DFT results

## orthorhombic GeS (space group Pnma), +1.5% shear strain between [010] and [100]
BEEF-vdW results
lowest optical phonon at the zone centre (negative if imaginary): 40.48 cm⁻¹

## CaAg2SiSTe3 (space group No. 8)
r²SCAN+D3(BJ)-ATM results
volume: 28.7 Å³/atom

## Ne (neon) (space group No. 223)
r²SCAN+D3(BJ)-ATM+SOC results
volume: 18.4 Å³/atom

## Na2ZnSnSe3S (space group No. 8)
TASK results
mean electron effective mass: 0.36 m_e

## ordered Au2Sn0.5Si0.5S3 (space group No. 8)
r²SCAN+SOC results
remark: doubtful
mean electron effective mass: 0.76 m_e

## ordered Sn0.5Si0.5S0.5Se1.5 (space group No. 8)
rev-vdW-DF2 results
volume: 23.6 Å³/atom

## Pt3Pd3Ag3AlIn2 (space group No. 35)
PET-OMat-S (machine-learned potential) results
remark: without LO-TO splitting
highest zone-center phonon frequency: 268 cm-1

## full-Heusler Co2FeSn
HSE12s results
remark: without LO-TO splitting
highest zone-center phonon frequency: 219 cm-1

## barium hafnium tin oxide Ba3HfSn2O9 (space group No. 164)
PET-MAD-S 1.6 (machine-learned potential) results
volume: 14.3 Å³/atom

## half-Heusler TaPtGa
DFT-r2SCAN results
volume: 18.2 Å³/atom

## Ba3In4O9 (space group R3)
r²SCAN+D3(BJ)-ATM results
remark: doubtful: it includes the strain energy of another functional's geometry
formation energy: -2.28 eV/atom

## Al2CO (aluminum monoxycarbide) (space group No. 122)
mTASK results
mean electron effective mass: 0.35 m_e

## beta-silicon nitride, under uniaxial strain of -0.75% in the [11-20] direction
DFT-r2SCAN results
mean transverse strain: 0.202 %

## Y2ScInN4 (space group P4/mmm), -1.5% biaxial strain in the (001) plane
DFT-HSE06 results
theoretical smallest direct gap: 1.040 eV
energy relative to the unstrained cell: 7.470 meV/atom
mean in-plane stress, positive in tension: -6.186 GPa

## RbMgH2F (space group No. 123), under uniaxial strain of +2.25% in the [110] direction
DFT-PBEsol results
energy relative to the unstrained cell: 1.453 meV/atom
uniaxial stress, positive in tension: 1.747 GPa

## NiCu3Al2 intermetallic (space group No. 65)
DFT-r2SCAN results
density of states within about 0.2 eV of the Fermi level: 0.355 states/eV per atom

## WAs2 (tungsten diarsenide) (space group No. 12), +1.2% (010) biaxial strain
DFT-PBEsol results
lowest optical phonon at the zone centre (negative if imaginary): 113.8 cm⁻¹

## Na2Ga2O2SSe (space group No. 6)
HISS results
theoretical smallest direct gap: 4.106 eV

## Sr2AuP (space group R3m)
MS2 results
remark: doubtful: it includes the strain energy of another functional's geometry
formation energy: -0.82 eV/atom

## Si2Se3O (space group C2)
DFT-r2SCAN results
mean distance from O to its 2 nearest neighbours: 1.647 Å
mean distance from Se to its 2 nearest neighbours: 2.279 Å

## EuMoCoP2 (space group I-4m2)
DFT-PBEsol results
volume: 16.1 Å³/atom

## ordered CsK0.5Rb0.5Te (space group No. 115)
r²SCAN+rVV10 results
formation energy: -1.19 eV/atom

## TiV2Ga3 (space group Cmmm)
PET-OMAD-S (machine-learned potential) results
bulk modulus: 139 GPa

## Al2B4As3Sb3 (space group No. 156)
DFT (LDA) results
hole mass (harmonic mean over directions): 0.276 m_e

## CdI2-type tin(IV) selenide
DD-r²SCANH results
theoretical band gap: 1.59 eV
experiment: band gap = 1.2 eV (300 K, optical absorption)

## Mg2SeTe (space group R-3m), -0.8% biaxial strain in the (0001) plane
DFT-HSE06 results
theoretical band gap: 1.08 eV

## Sn2GeSi5 (space group P3m1), -0.8% biaxial strain in the (0001) plane
HISS+SOC results
volume: 23.2 Å³/atom

## beryllium osmium germanide BeOsGe (space group No. 107)
mBJ results
mean electron effective mass: 0.49 m_e

## barium palladium oxide BaPdO3 (space group No. 221)
vdW-DF-C09 results
density of states within about 0.2 eV of the Fermi level: 1.137 states/eV per atom
energy relative to the P63mc structure: 125.7 meV/atom

## barium manganese phosphide BaMnP (space group No. 129)
PBEsol+DMFT results
largest lasting moment of a d shell in the paramagnet: 1.637 μB
largest instantaneous moment of a d shell: 2.440 μB
mass enhancement of the quasiparticles: 3.248

## yttrium iridium silicide Y2IrSi (space group No. 38)
DFT-HSE06 results
density of states within about 0.2 eV of the Fermi level: 0.487 states/eV per atom
mean Fermi velocity: 3.842 10⁵ m/s

## ordered Ge0.1Sn0.9 (space group No. 160), +3% (0001) biaxial strain
mBEEF results
density of states within about 0.2 eV of the Fermi level: 0.089 states/eV per atom